Formula & Space group & Case & Functional & Result & experimental value \\
\hline
ZrO$_2$ (zirconia) & Ccce & neutral Vac$_\text{Zr}$ defect, biaxially strained by +2% in the (110) plane, cell of 24 atoms & HSE06@PBE & calculated largest E$_g$ near the Fermi energy 3.456 eV; calculated energy of the lowest unoccupied state relative to the highest occupied state 1.393 eV; net spin magnetic moment per cell 4 μ_B; maximum local spin moment 0.372 μ_B & undoped ZrO2 (P21/c): band gap = 5.5 eV \\
PbLi$_4$Se$_2$I$_2$ & P4/mmm & - & HSE06+D3(BJ) & calculated largest E$_g$ near the Fermi energy 1.463 eV; calculated energy of the lowest unoccupied state relative to the highest occupied state 1.463 eV & - \\